Computed values

| Formula | Space group | Case | Method | Remark | Resistivity ρ at 300 K [μΩ-cm] | measured |
|---|---|---|---|---|---|---|
| Nb4TaC2N3 | P-6m2 | - | PBEsol | - | 28.2 | - |
| HfNiSi4 | R-3m | - | PBEsol | - | 33.2 | - |
| TiNbP2 | P-3m1 | - | r²SCAN | - | 37.0 | - |
| TiV2C2 | Immm | - | PBEsol | - | 15.8 | - |
| zinc | C2/m | - | PBEsol | - | 5.7 | Zn (P63/mmc): resistivity = 5.92 μΩ cm (298 K, conductivity) |
| Ta2WNbC2 | Pm | - | PBEsol | - | 16.2 | - |
| BaNi2Ga2 | I4/mmm | - | PBEsol | - | 24.5 | - |
| strontium disilicide | P-3m1 | - | PBEsol | - | 22.3 | - |
| Ti6Sn2O | P-3m1 | - | r²SCAN | doubtful | 146.0 | - |
| ZrAuGa | P63mc | - | r²SCAN | - | 51.8 | - |
| Mg3La | P63/mmc | - | PBEsol | - | 115.3 | - |
| rock-salt zirconium nitride | Fm-3m | +1.6% isotropic strain within the (110) plane | r²SCAN | - | 16.2 | unstrained ZrN (Fm-3m): resistivity = 21.1 μΩ cm (298 K) |
| YAgCu | I4mm | - | PBEsol | - | 13.1 | - |
| LaPtAl3 | I4mm | constrained to the SrPtAl3 lattice | r²SCAN | - | 26.9 | - |
| B2 PdCu | Pm-3m | - | PBEsol | - | 4.4 | resistivity = 5.48 μΩ cm (polycrystal, 295 K, resistometry) |
| Ti7NbC4 | R3m | - | PBEsol | doubtful | 67.2 | - |